First-principles data

cobalt monosilicide (Pnma) / AM05 / density of states within about 0.2 eV of the Fermi level 0.545 states/eV per atom
Ba₃PtN (Pm3̄m) / PET-OMAD-S (machine-learned potential) / lowest optical phonon at the zone centre (negative if imaginary) -165.1 cm⁻¹
wurtzite indium nitride, -0.8% uniaxial strain along [11-20] / DFT (r2SCAN) / volume 15.5 Å³/atom; vs experiment: unstrained InN (P63mc): volume = 15.39 Å³/atom (diffraction)
NbMo₃ (P4₂/mmc) / hybrid DFT (HSE06) / lowest optical phonon at the zone centre (negative if imaginary) 120.0 cm⁻¹
Pb₂SiGe₅ (Cm) / DFT (r2SCAN) / density of states within about 0.4 eV of the Fermi level 0.124 states/eV per atom / highest zone-centre vibration of the computed cell 357.5 cm⁻¹ / energy of mixing from PbSi3 and PbGe3 in the C2/m structure 5.656 meV/atom
Zr6WPt (I4/mmm), -1.6% uniaxial strain along [110] / DFT (PBEsol) (remark: without LO-TO splitting) / top optical phonon 200 cm-1
molybdenum dinitride (P6̄m2), +0.75% biaxial strain in the (0001) plane / DFT (r2SCAN) / lattice constant a 2.931 Å / lattice constant c 3.870 Å / density 7.148 g/cm³ / mean distance to the nearest neighbour 1.630 Å / shortest distance from N to its first shell of neighbours 1.397 Å / longest distance from N to its first shell of neighbours 1.397 Å
Cd3ZnSe3Te (Pm), -1.6% biaxial strain in the (010) plane / DFT (PBEsol) / volume 27.6 Å³/atom
HgZrF₆ (R3̄) / DFT (r2SCAN) (remark: doubtful: it relaxed to a cell whose proportions differ from the given one's by over 8%) / lowest optical phonon at the zone centre (negative if imaginary) 76.65 cm⁻¹ / mean electronic relative permittivity 2.432 / long-wavelength refractive index (mean over directions) 1.559 / birefringence (extraordinary less ordinary index) 0.043
YTeI (Pmmn) / SCAN+rVV10 / energy of formation -1.72 eV/atom
niggliite (PtSn), +1.6% biaxial strain in the (11-20) plane, other dimensions held / hybrid DFT (HSE06) / lowest optical phonon at the zone centre (negative if imaginary) 70.21 cm⁻¹
MgCd₄S₅ (R3m), -2.4% biaxial strain in the (11-20) plane / hybrid DFT (HSE06) / calculated band gap 2.34 eV
Cu₅AgSi (P4/mmm), on the lattice of Pd5AgSi / MS-PBEl / density of states within about 0.2 eV of the Fermi level 0.394 states/eV per atom
LaRuSi₃ (I4mm) / DFT (LDA) / density of states within about 0.2 eV of the Fermi level 0.379 states/eV per atom
Hf₂ZnGa₃ (R3̄m) / PET-MAD-S 1.6 (machine-learned potential) / energy of formation -0.42 eV/atom
BaMgIn2 (Fm-3m), on the lattice of CaMgIn2 / DFT (LDA) / calculated band gap 0.00 eV
AgPbP (R3m) / DFT (r2SCAN) / mean electron mass 0.08 m_e
Zn₂SeTe (P4̄m2) / r2SCAN+D4 (remark: doubtful: it includes the strain energy of another functional's geometry) / energy of formation -0.67 eV/atom
KLuO2 (P63/mmc), +4.5% shear strain between [1-100] and [11-20] / DFT (PBEsol) / energy relative to the unstrained cell 7.364 meV/atom / shear stress 3.499 GPa
Sr₂PtO₄ (Imma), on the lattice of Ca2PtO4 / DFT (LDA) / calculated smallest direct gap 1.241 eV
Sr2ScSbO6 (Fm-3m) / r2SCAN+D3(BJ) / hole mass (harmonic mean over directions) 1.164 m_e / highest zone-centre vibration of the computed cell 836.1 cm⁻¹
RaSe₂ (C2/c) / DFT (r2SCAN) / volume 36.4 Å³/atom
V₃Mo₃Sb₂ (R32) / DFT (PBEsol) / lowest optical phonon at the zone centre (negative if imaginary) 115.9 cm⁻¹ / resistivity from phonons at 300 K (in the basal plane) 27.89 μΩ cm / resistivity from phonons at 300 K (along c) 28.11 μΩ cm / electron-phonon coupling constant λ 0.470 / electrons' mean free path at 300 K 4.359 nm
MgCoNi₂C (P4/mmm) / PET-OMat-S (machine-learned potential) / energy of formation -0.15 eV/atom
Y₂Ga₂AlSb₅ (R3m) / DFT (r2SCAN) / hole mass (harmonic mean over directions) 0.233 m_e
AuInSn (F4̄3m) / PET-OMAD-S (machine-learned potential) / shear modulus (Hill average) 7.18 GPa / Young's modulus (Hill average) 20.81 GPa / elastic constant C11 81.30 GPa / elastic constant C12 60.37 GPa / elastic constant C44 5.56 GPa / Poisson's ratio (Hill average) 0.449
BaAuO4 (P-1) / DFT (r2SCAN) / calculated smallest direct gap 0.957 eV
La₂GeMoO₈ (I4̄), +1.6% biaxial strain in the (001) plane / hybrid DFT (HSE06) / calculated smallest direct gap 4.050 eV
MgZn₇O₈ (P3m1) / DFT (PBEsol) / lowest optical phonon at the zone centre (negative if imaginary) 86.43 cm⁻¹
PdAu₂Zn₂ (R3̄m), at 3 GPa / DFT (PBEsol) (remark: without LO-TO splitting) / top optical phonon 193 cm-1
cesium iodate (R3m), on the lattice of RbIO3 / hybrid DFT (HSE06) (remark: doubtful: two programs disagree under PBEsol) / calculated band gap 4.10 eV; vs experiment: unstrained CsIO3 (R3m): band gap = 4.2 eV (powder)
Ti₂CAs (P6₃/mmc) / DFT (PBEsol) (remark: without LO-TO splitting) / top optical phonon 603 cm-1